{"compound": "AlGaS3", "space_group": "R3c, rhombohedral", "method": "r²SCAN+D4", "bulk modulus K [GPa]": 105}
{"compound": "TaSTe", "space_group": "I-4m2, tetragonal", "system": "neutral Ta-site vacancy, 24-atom cell, chemical potentials of the pure elements", "method": "PBE", "remark": "doubtful: it includes the strain energy of another functional's geometry", "defect formation energy [eV]": 2.0}
{"compound": "HgCdCs2F6", "space_group": "Fm-3m, cubic", "method": "PET-MAD-S 1.6 (machine-learned potential)", "bulk modulus K [GPa]": 59}
{"compound": "Bi2SbAsSe3Te3", "space_group": "Pm, monoclinic", "method": "r²SCAN+rVV10", "remark": "doubtful: it includes the strain energy of another functional's geometry", "ΔH_mix relative to Bi2Sb2Se3Te3 (Pm) and Bi2As2Se3Te3 (Pm) [meV/atom]": -9.050}
{"compound": "PbSnS2", "space_group": "P4/mmm, tetragonal", "system": "(110) facet, 5.9 Å slab", "method": "PBEsol", "average nearest-neighbour interatomic distance [Å]": 2.592, "vertical distance between the film's topmost and bottommost nuclei [Å]": 2.952, "smallest interatomic separation [Å]": 2.537}
{"compound": "AuZnGa", "space_group": "P-62m", "system": "(10-10) surface, 6.3 Å film", "method": "SevenNet-0 (machine-learned potential)", "surface energy [J m⁻²]": 0.6}
{"compound": "Sc2S2Se", "space_group": "I-4m2, tetragonal", "method": "LDA", "frequency of the lowest Γ-point optical mode (negative values denote imaginary frequencies) [cm-1]": 31.55}
{"compound": "MnW", "space_group": "Cmmm, orthorhombic", "system": "(010) facet, 8.6 Å slab", "method": "PBEsol", "net magnetization [μ_B/atom]": 0.7}
{"compound": "NbSiC2", "space_group": "P63mc", "system": "(10-10) surface, 11.0 Å film", "method": "LDA", "work function φ [eV]": 4.0}
{"compound": "TlMoCs2F6", "space_group": "Fm-3m, cubic", "system": "(110) facet, 10.1 Å slab", "method": "PET-OMat-S (machine-learned potential)", "surface energy [J m⁻²]": 0.2}
{"compound": "SnCuNi2", "space_group": "Ama2, orthorhombic", "system": "(100) facet, 8.5 Å slab", "method": "PET-OMat-S (machine-learned potential)", "surface energy [J m⁻²]": 1.2}
{"compound": "MgHgO2", "space_group": "P3m1", "system": "(11-20) surface, 5.1 Å film", "method": "PBEsol", "ionization potential (IP) [eV]": 5.8}
{"compound": "C11b molybdenum disilicide", "system": "(110) facet, 9.0 Å slab", "lab value": "MoSi2 (I4/mmm): work function 4.73 eV", "method": "PBEsol", "work function φ [eV]": 4.3}
{"compound": "AgIn", "space_group": "C2/m", "method": "PBE", "smallest interatomic separation [Å]": 2.909}
{"compound": "BaHCl", "system": "(100) film, about 9 Å thick", "method": "PBEsol", "unit-cell edge length a [Å]": 4.344, "lattice parameter b [Å]": 7.092, "distance between the outermost atomic planes [Å]": 6.546}
{"compound": "zircon-type bismuth vanadate", "system": "(110) facet, 7.8 Å slab", "method": "PBE", "average nearest-neighbour interatomic distance [Å]": 1.831, "vertical distance between the film's topmost and bottommost nuclei [Å]": 7.101, "smallest interatomic separation [Å]": 1.677}
{"compound": "α-germanium monosulfide", "system": "two-dimensional structure, 3-layer", "lab value": "GeS (Pnma): electron affinity 4.11 eV (photoemission ionisation energy minus band gap)", "method": "r²SCAN+rVV10", "electron affinity (EA) [eV]": 3.6}
{"compound": "MnCs2Te2", "space_group": "C2/c, monoclinic", "system": "Ba-on-Cs substitution, 1 out of 12", "method": "PBE", "remark": "doubtful", "total magnetic moment per cell [μ_B]": 0.004, "largest local magnetic moment (spin contribution) [μ_B]": 4.104}
{"compound": "zirconium cobalt hydride", "space_group": "Cmcm, orthorhombic", "system": "(100) facet, 5.3 Å slab", "method": "PBE", "work function φ [eV]": 3.6}
{"compound": "AlGaSc6C2", "space_group": "P4/mmm, tetragonal", "system": "neutral Ga self-interstitial, 30-atom simulation cell", "method": "PBEsol", "mean density of states in a window of roughly ±0.4 eV centred on EF [states/eV per atom]": 0.347}
{"compound": "Ge3Si7", "space_group": "Cm, monoclinic", "system": "Al-on-Ge substitution (site 1 of 3), 1 out of 9", "method": "PBE", "substitutional energy [eV]": 0.7}
{"compound": "NbTaO5", "space_group": "Pmc21, orthorhombic", "system": "neutral antisite Ta on the Nb sublattice, 28-atom cell, chemical potentials of the pure elements", "method": "PET-OMat-S (machine-learned potential)", "defect formation energy [eV]": -1.0}
{"compound": "Ba2S3", "space_group": "I41md, tetragonal", "system": "Y-on-Ba substitution (5-fold site), dopant: Y, 25%", "method": "HSE06", "computed electronic gap between occupied and empty levels [eV]": 0.000}
{"compound": "HfZrSi2O8", "space_group": "I-4m2", "system": "neutral O vacancy (site 1 of 2), 36-atom cell, from the pure elements", "method": "LDA", "remark": "doubtful", "defect formation energy [eV]": 6.2}
{"compound": "Fe2PdPt5", "space_group": "Fmmm", "method": "r2SCAN", "remark": "doubtful: it includes the strain energy of another functional's geometry", "ΔH_mix relative to FePd3 (Pmmm) and FePt3 (Pmmm) [meV/atom]": -27.76}
{"compound": "trigonal tellurium", "space_group": "P3121, trigonal", "system": "(0001) facet, 17.9 Å slab", "lab value": "Te (P3121): ionisation energy 4.9 eV (photoemission threshold)", "method": "HSE03", "ionization potential (IP) [eV]": 5.3}
{"compound": "theta-alumina", "system": "(001) facet, 21.7 Å slab", "method": "LDA", "average nearest-neighbour interatomic distance [Å]": 1.766, "vertical distance between the film's topmost and bottommost nuclei [Å]": 20.68, "smallest interatomic separation [Å]": 1.696}
{"compound": "Ti2ZrHfO8", "space_group": "P422, tetragonal", "method": "PBEsol+U", "computed E_gap [eV]": 3.2}
{"compound": "AlRu2Nb", "space_group": "Fm-3m, cubic", "system": "(110) facet, 8.7 Å slab", "method": "optB88-vdW", "mean density of states in a window of roughly ±0.2 eV centred on EF [states/eV per atom]": 0.572}
{"compound": "Cu2HgZn", "space_group": "Pmmm", "system": "(110) surface, 4.3 Å film", "method": "PBEsol", "work function φ [eV]": 4.5}
{"compound": "InTeI", "space_group": "P21/c, monoclinic", "system": "two-dimensional structure, 2-layer", "method": "HSE06@PBE", "computed E_gap [eV]": 1.9}
{"compound": "VTi2HfO8", "space_group": "Cm, monoclinic", "method": "SevenNet-0 (machine-learned potential)", "mean atomic volume [Å³/atom]": 13}